First-principles data

We ran DFT-r2SCAN on ZrTe2 in P-3m1 and found that its D(E) averaged from about 0.2 eV below to about 0.2 eV above EF is 0.197 states/eV per atom and its average Fermi velocity is 3.651 10⁵ m/s.
We ran DFT-r2SCAN on In₃S₆Sc in R-3, #148 and found that its computed E_gap is 1.66 eV.
When CuGaOTe in P4/nmm, #129 is calculated with DFT-r2SCAN, the D(E) averaged from about 0.2 eV below to about 0.2 eV above EF is 0.417 states/eV per atom.
When O₃SSi₂ in Cc, #9 (P1-ordered, unlike-pair fraction 54%) is calculated with DFT-HSE06, the formation energy per atom is -2.35 eV per atom.
We ran GW (G0W0@r2SCAN) on rhombohedral sulfur (P = 0.5 GPa) and found that its computed E_gap is 3.89 eV. As measured, S (native sulfur, Fddd) at ambient pressure has a band gap of 2.6 eV (approximate).
We ran rVV10 on CS2 in Pnma (at 1 GPa) and found that its lowest optical phonon frequency at Γ (imaginary shown as negative) is 31.01 cm^-1.
We ran rigid-ion Morse (force field) on alpha-strontium metasilicate in C2/c, #15 ((010) in-plane biaxial strain of -1%) and found that its atomic volume is 15.3 Å³/atom. In the lab, unstrained SrSiO3 (C2/c) shows a volume of 14.92 Å³/atom (293 K, diffraction).
We ran r2SCAN-L on PbV₂ in I4/mmm, #139 and found that its atomic volume is 16.8 Å³/atom.
When FeSc₄ in I4/m, #87 is calculated with TASK, the D(E) averaged from about 0.2 eV below to about 0.2 eV above EF is 0.719 states/eV per atom.
When yttrium hexaboride in Pm-3m, #221 ((110) in-plane biaxial strain of +1%) is calculated with DFT-r2SCAN, the density ρ is 3.687 g/cm^3, the average nearest-neighbour interatomic distance is 1.827 Å, the smallest first-neighbour distance of boron is 1.630 Å, the largest B–ligand distance in the first coordination shell is 1.751 Å and the εzz (z normal to the (110) plane) is -0.794 %. Measurements on unstrained YB6 (Pm-3m) find a density of 3.72 g/cm³ (288 K).
We ran r2SCAN+rVV10 on mercury(II) cyanamide in P2₁/c, #14 (P = 4 GPa) and found that its direction-averaged hole mass mh (harmonic mean) is 1.362 m_e.
When TaGeW2Si2 in Amm2 (on the lattice of HfGeW2Si2) is calculated with DFT-r2SCAN, the computed E_gap is 0.00 eV.
When Fe₂Sc₂Ta in Cmmm, #65 is calculated with RPA@r2SCAN, the formation energy per atom is -0.06 eV per atom.
We ran DFT-r2SCAN on Ti6Al3C2N in P6322 (+1.5% biaxial strain in the (0001) plane, other dimensions held) and found that its D(E) averaged from about 0.4 eV below to about 0.4 eV above EF is 0.381 states/eV per atom, its strain energy Es is 6.715 meV atom⁻¹ and its avg. in-plane stress (+ = tension) is 5.505 GPa.
We ran HLE17 on Ag₂O₆PV in C2/m, #12 and found that its computed direct gap Eg,dir is 2.067 eV.
When BiHfMg₂O₆ in R3, #146 ((0001) in-plane biaxial strain of -1.2%) is calculated with DFT-r2SCAN, the lattice constant a is 5.300 Å, the length of lattice vector c is 14.50 Å, the density ρ is 7.517 g/cm^3, the average nearest-neighbour interatomic distance is 2.043 Å, the smallest first-neighbour distance of bismuth is 2.188 Å and the largest Bi–ligand distance in the first coordination shell is 2.314 Å.
When ClSY in Pmmn, #59 is calculated with rev-vdW-DF2, the formation energy per atom is -2.38 eV per atom.
We ran HSE06+D3 on C₂₂H₁₈N₄O₆S₂ in P2₁/c, #14 (+1.5% uniaxial deformation along [100], cell otherwise fixed) and found that its average nearest-neighbour interatomic distance is 1.199 Å, its smallest first-neighbour distance of oxygen is 1.221 Å and its largest O–ligand distance in the first coordination shell is 1.228 Å.
When ordered Mg₀.₂₅Zn₀.₇₅O in Pmc2₁, #26 (+3% [010]/[001] shear strain) is calculated with r2SCAN+D4, the computed direct gap Eg,dir is 1.790 eV. Experiment gives Mg0.25Zn0.75O (alloy, wurtzite, P63mc) a band gap of 3.8 eV (film, 300 K, optical absorption).
We ran DFT-HSE06 on Ga₂MgTe₄ in I422, #97 (P = 2 GPa) and found that its computed direct gap Eg,dir is 0.212 eV.
When Co₃Ir₂Si₅ in P4/mmm, #123 is calculated with DFT-PBEsol, the magnetic moment is 0.07 Bohr magnetons per atom.
When gallium nitride in Fmm2, #42 is calculated with vdW-DF3-opt1, the atomic volume is 13.3 Å³/atom. Experiment gives GaN (P63mc) a volume of 11.52 Å³/atom (diffraction).
When CoIn₃ in P4₂/mnm, #136 (+0.75% [110] uniaxial strain) is calculated with DFT-r2SCAN, the computed E_gap is 0.00 eV.
When BaGe₂Ru₂ in Fddd, #70 is calculated with BEEF-vdW, the atomic volume is 22.2 Å³/atom.